Simulation summary

Calculations on trigonal ordered Sn0.125Ge0.75Si0.125 (space group P3m1) with r²SCAN yield a volume per atom of 23.9 Å³ per atom.
Calculations on tetragonal Ag2InGaTe4 (silver indium gallium telluride) (space group I-4) (at 4 GPa) with HSE06 yield a volume per atom of 30.1 Å³ per atom.
Calculations on tetragonal KCd2InSe4 (potassium cadmium indium selenide) (space group I-42m) with MACE-MPA-0 (machine-learned potential) yield a volume per atom of 32.7 Å³ per atom.
Calculations on cubic CsRbV2N4 (cesium rubidium vanadium nitride) (space group F-43m) (ε_[110] = -1%, uniaxial) with PBEsol yield a volume per atom of 17.5 Å³ per atom.
With LDA, we obtain for hexagonal AlS (aluminum sulfide) (space group P6_3/mmc) a volume per atom of 20.9 Å³ per atom.
Calculations on trigonal In2SiSTe2 (space group P3m1) with SevenNet-0 (machine-learned potential) yield a volume per atom of 27.6 Å³ per atom.
With PET-MAD-S 1.6 (machine-learned potential), we obtain for Cd7Se5Te2 (space group R-3m) a volume per atom of 24.4 Å³ per atom.
Calculations on rhombohedral In2B5P3As4 (space group R3m) with PET-OMAD-S (machine-learned potential) yield a volume per atom of 15.7 Å³ per atom.
With r2SCAN+D3(BJ), we obtain for scheelite-type VYO4 a volume per atom of 11.7 Å³ per atom. In experiments on VYO4 (I41/amd), the volume is 13.28 Å³/atom (diffraction).
Calculations on Au2SrSnCl6 (space group R-3) with r2SCAN+D3(BJ) yield a volume per atom of 28.3 Å³ per atom.
With r2SCAN+SOC, we obtain for Li4Hf2ZnIn5 (space group I4/mmm) a volume per atom of 18.6 Å³ per atom.
Calculations on ZnScGaS3Te (space group P1) with MACE-MPA-0+D3(BJ) (machine-learned potential) yield a volume per atom of 24.6 Å³ per atom.
With MACE-MPA-0 (machine-learned potential), we obtain for hexagonal KNaS (potassium sodium sulfide) (space group P6_3/mmc) a volume per atom of 26.4 Å³ per atom.
With PBEsol, we obtain for triclinic ordered BaAs1.25P1.75 (space group P1) a volume per atom of 25.7 Å³ per atom.
Calculations on stannite SnCdCu2S4 (space group I-42m) (at 1.5 GPa) with PBEsol yield a volume per atom of 20.3 Å³ per atom.
Calculations on monoclinic Ca-Mg-Pd compound Ca2MgPd2 (space group C2/m) with PBEsol yield a volume per atom of 22.0 Å³ per atom.
Calculations on Al2Se3 (space group R-3m) with LDA yield a volume per atom of 20.7 Å³ per atom. As measured, Al2Se3 (Cc) has a volume of 24.63 Å³/atom (diffraction).
Calculations on orthorhombic Cd-Ag compound Cd2Ag3 (space group Immm) with PBEsol yield a volume per atom of 17.8 Å³ per atom.
With PET-OMat-S (machine-learned potential), we obtain for rhombohedral Y2Sc3In2N7 (yttrium scandium indium nitride) (space group R3m) (under biaxial strain of -4.5% in the (0001) plane) a volume per atom of 12.0 Å³ per atom.
Calculations on rhombohedral La2Te2S (space group R-3m) with SCAN+rVV10 yield a volume per atom of 35.4 Å³ per atom.
Calculations on Te3SeO8 (space group C2) (at 8 GPa) with optB86b-vdW yield a volume per atom of 12.7 Å³ per atom. As measured, Te3SeO8 (P-1) at ambient pressure has a volume of 14.64 Å³/atom (diffraction).
With PBEsol, we obtain for rhombohedral Ir-Rh compound IrRh (space group R-3m) a volume per atom of 13.8 Å³ per atom.
With WC, we obtain for zircon-type HfSiO4 a volume per atom of 10.7 Å³ per atom. Measurements on HfSiO4 (I41/amd) find a volume of 10.73 Å³/atom (diffraction).
With PET-MAD-S 1.6 (machine-learned potential), we obtain for trigonal MgAgCl3 (magnesium silver chloride) (space group P-31m) (under biaxial strain of -1.2% in the (11-20) plane) a volume per atom of 23.3 Å³ per atom.